Crystal  Space group  Case  Method  Remark  Incompressibility [GPa]  experimental value
RuFe  Pm-3m  -  DFT (r2SCAN)  doubtful  228  -
Sn2AuPd5  Amm2, No. 38  -  PET-OMat-S (machine-learned potential)  -  138  -
Pb3Na  Pm-3m, No. 221  -  PET-MAD-S 1.6 (machine-learned potential)  -  33  -
PtS  P42/mmc  -  PET-OMat-S (machine-learned potential)  -  112  -
SnCsI2Br  Imma, No. 74  ordered variant in Imma  SevenNet-0+D3(BJ) (machine-learned potential)  -  18  -
fcc gold  -  -  DFT-PBEsol  -  175  bulk modulus = 180 GPa (fcc)
ScEr  P-6m2, No. 187  -  PET-OMat-S (machine-learned potential)  -  43  -
Ga3InP4  P-4m2, No. 115  keeping the InGa3As4 lattice  PET-OMat-S+D3(BJ) (machine-learned potential)  -  41  -
GeSi11  Cm  -  DFT-PBE  -  86  -
SnSiC2  P63mc  -  DFT-PBE  -  159  -
BaSrPb2O6  P4/mmm  -  SevenNet-0 (machine-learned potential)  -  101  -
NbTaAg2O6  R-3, No. 148  -  SevenNet-l3i5 (machine-learned potential)  -  167  -
V2Li3SbO6  C2/m, No. 12  -  MACE-MPA-0 (machine-learned potential)  -  96  -
L12 LaSn3  Pm-3m  -  DFT (r2SCAN)  -  60  bulk modulus = 51.5 GPa (295 K, from elastic constants of the neutron phonon dispersion)
Pb3Ge7C2  Cm, No. 8  -  PET-OMAD-S (machine-learned potential)  -  49  -
B2 TiNi  Pm-3m, No. 221  -  DFT (r2SCAN)  -  173  bulk modulus = 140 GPa (B2)
rocksalt tin antimonide  Fm-3m, No. 225  -  PET-OMat-S (machine-learned potential)  -  48  -
AlGa2Sb3  I-4m2, No. 119  -  PET-OMAD-S+D3(BJ) (machine-learned potential)  -  54  -
Nb6CN5  P2/m  -  PET-MAD-S 1.6 (machine-learned potential)  -  269  -
CdHgSe2  P-4m2  -  PBE+D3(BJ)  -  49  -
TaN (tantalum nitride)  P6_3mc, No. 186  -  DFT-PBEsol  -  265  TaN (phase not stated): bulk modulus = 288 GPa
Al2InSb2As  Imm2, No. 44  -  PET-OMat-S (machine-learned potential)  -  49  -
AgGaO2 (silver gallium oxide)  R-3m, No. 166  keeping the AgInO2 lattice  PET-MAD-S 1.6 (machine-learned potential)  -  55  AgGaO2 (3-layer polytype, R-3m): bulk modulus = 169 GPa (powder, synchrotron XRD to 9.7 GPa)
CrNb3Ti2N6  Cm, No. 8  -  PET-OMat-S (machine-learned potential)  -  260  -